When aluminate sodalite WAl6Ca4O16 (I-43m, cubic) is calculated with DFT (LDA), the E_f is -3.21 eV per atom.

When orthorhombic Nb3KO8 (Cmcm, orthorhombic) is calculated with DFT (PBE) (remark: the highest polar mode's), the ω_TO(Γ) is 959 1/cm.

When Pd (Fm-3m) is calculated with vdW-DF2, the isotropic shear modulus is 31.0 GPa, the isotropic Young's modulus is 85.5 GPa, the isotropic Poisson ratio ν is 0.379, the elastic stiffness coefficient c11 is 143 GPa, the elastic stiffness coefficient c12 is 106 GPa and the elastic stiffness coefficient c13 is 106 GPa. As measured, it has a shear modulus of 44 GPa (fcc), a Young's modulus of 112 GPa (in tension), a Poisson's ratio of 0.39 (fcc, 298 K, annealed), a C11 of 227.1 GPa (cubic, single crystal) and a C12 of 173.5 GPa (single crystal).

We ran revPBE on rock-salt AgCl (Fm-3m) and found that its cell volume per atom is 23.4 Å³/atom. In the lab, AgCl (Fm-3m) shows a volume of 21.33 Å³/atom (diffraction).

When chalcopyrite ZnGeAs2 (I-42d) (on the r2SCAN structure) is calculated with DD-r²SCANH with spin-orbit coupling, the computed smallest direct band-gap energy E_g,dir is 0.87 eV. In the lab, it shows a band gap of 1.15 eV.

When B19 TiPd (Pmma) is calculated with OFR2, the a-axis lattice constant is 4.547 Å, the unit-cell parameter b is 2.761 Å and the lattice constant c is 4.841 Å. Experiment gives it a = 4.55 Å (powder, X-ray diffraction, on the paper's own axes).

When hcp Ru (P63/mmc, hexagonal) is calculated with RPBE, the cell volume per atom is 14.0 Å³/atom. When Ru (P63/mmc) is measured, the volume is 13.55 Å³/atom (diffraction).

We ran DFT (PBE) on scheelite-type MoSrO4 (I41/a, tetragonal) and found that its cell volume per atom is 15.2 Å³/atom. As measured, MoSrO4 (I41/a) has a volume of 14.64 Å³/atom (298 K, diffraction).

When tetragonal Ag2KSbS4 (I-42m, tetragonal) (after r2SCAN+rVV10 structural relaxation) is calculated with hybrid DFT (HSE06), the computed smallest direct band-gap energy E_g,dir is 2.07 eV.

When tetragonal Cd3As2 (I41/acd, tetragonal) is calculated with BEEF-vdW, the cell volume per atom is 27.6 Å³/atom. In experiments on it, the volume is 25.36 Å³/atom (100 K, diffraction).

We ran BEEF-vdW on cubic BaF2 (Fm-3m, cubic) (remark: without LO-TO splitting) and found that its highest phonon wavenumber at q = 0 (without LO–TO splitting) is 227 1/cm. In the lab, it shows a highest zone-centre phonon of 240.9 cm⁻¹ (fluorite, single crystal, 300 K, Raman spectroscopy).

We ran PBE+D3 on Ba4Ge3S9Cl2 (P63) and found that its cell volume per atom is 27.6 Å³/atom. In experiments on it, the volume is 27.96 Å³/atom (293 K, diffraction).

We ran revPBE on perovskite MnRbF3 (Pm-3m, cubic) and found that its computed smallest direct band-gap energy E_g,dir is 3.23 eV.

When tetragonal AuCsI3 perovskite (I4/mmm, tetragonal) is calculated with AM05, the a-axis lattice constant is 8.307 Å and the lattice constant c is 12.337 Å. When AuCsI3 (I4/mmm) is measured, a = 8.284, c = 12.092 Å (tetragonal distorted perovskite, powder X-ray diffraction).

When orthorhombic Si2ON2 (Cmc21, orthorhombic) is calculated with RPBE, the elastic stiffness coefficient c33 is 311 GPa, the elastic stiffness coefficient c44 is 130 GPa and the elastic stiffness coefficient c66 is 73.2 GPa.

We ran DFT (PBEsol) on rock-salt NbC (Fm-3m, cubic) and found that its cell volume per atom is 11.0 Å³/atom. Measurements on NbC (Fm-3m) find a volume of 11.16 Å³/atom (diffraction).

When CsCl-type TlBr (Pm-3m, cubic) is calculated with DFT (PBEsol), the static dielectric constant ε_0 is 50.7. Measurements on TlBr (Pm-3m) find a static permittivity of 29.8 (table mostly at 300 K).

We ran DFT (PBE) on tetragonal Ag2Gd (I4/mmm, tetragonal) and found that its E_f is -0.29 eV per atom.

We ran r²SCAN+D3 on spinel LiTi2O4 (Fd-3m) (remark: without LO-TO splitting) and found that its highest phonon wavenumber at q = 0 (without LO–TO splitting) is 645 1/cm. Measurements on LiTi2O4 (Fd-3m) find a highest zone-centre phonon of 625 cm⁻¹ (at 294 K, by Raman scattering, on a single-crystalline film).

When PtS (P42/mmc) (on the r2SCAN structure) is calculated with PBEsol with ACBN0's U's, the computed bandgap is 1.13 eV. In the lab, it shows an optical gap of 0.8 eV (298 K).

When hP12-WB2 (P63/mmc) is calculated with revTPSS, the compression modulus is 342 GPa. In experiments on WB2 (P63/mmc), the bulk modulus is 349 GPa (powder, ultrasonic).

We ran SCAN on monoclinic KSb (P21/c, monoclinic) and found that its computed smallest direct band-gap energy E_g,dir is 0.84 eV. In experiments on it, the band gap is 0.9 eV.

When chalcopyrite SnZnP2 is calculated with B3LYP, the static dielectric constant ε_0 is 12.6. As measured, it has a static permittivity of 10 (chalcopyrite, 300 K).

When SrHI3O9 (P21/c) is calculated with hybrid DFT (HSE06), the E_f is -0.78 eV per atom.

We ran r²SCAN+D3 on cubic AlFe3 (Fm-3m, cubic) and found that its a-axis lattice constant is 5.756 Å. Measurements on AlFe3 (Fm-3m) find a = 5.78 Å (DO3, quoted for 25-35 at.% Al).

When monoclinic GaCl3 (C2/m, monoclinic) is calculated with r²SCANh, the E_f is -1.33 eV per atom. When it is measured, the formation enthalpy is -525 kJ/mol, or -1.36 eV/atom (298 K, thermochemical tables).

We ran hybrid DFT (HSE06) on cubic Gd2O3 (Ia-3, cubic) and found that its cell volume per atom is 15.8 Å³/atom. Experiment gives it a volume of 15.80 Å³/atom (293 K, diffraction).

When 1:2 ordered perovskite Nb2MgBa3O9 is calculated with B3LYP, the E_f is -3.19 eV per atom.

When orthorhombic Ag2SO4 (Fddd, orthorhombic) is calculated with r²SCAN0, the computed smallest direct band-gap energy E_g,dir is 4.40 eV.

We ran DFT (LDA) on Co2TiGa (Fm-3m) and found that its cell volume per atom is 11.5 Å³/atom. In experiments on it, the volume is 12.47 Å³/atom (diffraction).

When Ba5Ta4O15 (P-3m1) is calculated with vdW-DF-cx, the E_f is -3.19 eV per atom.

When wolframite-type WMgO4 (r²SCAN-relaxed geometry) is calculated with QSGW, the computed bandgap is 6.47 eV. Experiment gives WMgO4 (P2/c) a band gap of 4.95 eV (77 K, excitation threshold of thermally stimulated luminescence).